At the PBEsol level, stannite-type Cu2FeSnSe4 shows an electronic density of states near the Fermi level (within about 0.2 eV) of 0.455 states/eV per atom, a degree of spin polarisation around EF of -44.62 % and a maximum spin magnetic moment on a single atom of 2.981 μ_B.

At the PBEsol level, W2MoN3 (R3) (+1.6% biaxial strain in the (0001) plane) shows an electronic density of states near the Fermi level (within about 0.4 eV) of 0.680 states/eV per atom, an E_strain of 6.169 meV/atom and a ⟨σ∥⟩ (tension positive) of 5.637 GPa.

According to GFN1-xTB (tight binding), ordered Si1.5Ge0.5C (P3m1) (under 4 GPa) (remark: doubtful: it relaxed to a cell whose proportions differ from the given one's by over 8%) has an electronic density of states near the Fermi level (within about 0.2 eV) of 0.116 states/eV per atom.

At the PBE level, TiNbN2 (P4/mmm) (with the lattice vectors of ZrNbN2) shows an electronic density of states near the Fermi level (within about 0.2 eV) of 0.549 states/eV per atom.

According to optB86b-vdW, ordered Hf0.25Ti0.75O2 (C2/m) (+1.5% strain applied along the [001] axis) has a calculated min. direct gap of 1.938 eV.

According to PBEsol, marcasite-type RuSb2 (-1% biaxial strain parallel to (001)) has a mean atomic volume of 20.7 Å^3/atom. Experiment gives unstrained RuSb2 (Pnnm) a volume of 21.05 Å³/atom (diffraction).

At the r²SCAN level, CoPdSbAs (Pmm2) (+1.2% biaxial strain parallel to (001)) (remark: doubtful: the k-mesh, or the interpolation on it, may be too coarse) shows an electronic density of states near the Fermi level (within about 0.2 eV) of 0.558 states/eV per atom.

According to PBEsol, Cs4AlVP4 (I222) (remark: doubtful: it includes the strain energy of another functional's geometry) has a formation energy of -0.52 eV per atom.

At the PBE level, TiNbO4 (P-4m2) shows an electronic density of states near the Fermi level (within about 0.2 eV) of 0.705 states/eV per atom, a degree of spin polarisation around EF of 84.04 % and a maximum spin magnetic moment on a single atom of 0.462 μ_B.

At the r²SCAN level, matlockite PbFCl shows a static εr of 44.9.

At the PBEsol level, K3Ru2OBr10 (I4/mmm) shows an electronic density of states near the Fermi level (within about 0.4 eV) of 0.500 states/eV per atom.

At the PBE+D4 level, ordered Rb0.5Li0.5Se (P63/mmc) shows a calculated band gap of 0.91 eV.